GGA-PBEsol run on LuMoO4F (P-1) finished: calculated smallest direct gap = 3.919 eV
DD-r²SCANH run on Ba2Bi2O2S3 (C2/m) finished: calculated smallest direct gap = 2.677 eV
GLLB-SC run on BeCdO2 (I-42d), +2% uniaxial strain along [100], other dimensions held finished: calculated smallest direct gap = 3.022 eV
GGA-PBEsol run on NaBiTi2O6 (Imm2), same cell size and shape as NaBiHf2O6 finished: calculated smallest direct gap = 2.640 eV [lab value: unstrained Bi0.5Na0.5TiO3 (rhombohedral perovskite, R3c): band gap 3.3 eV]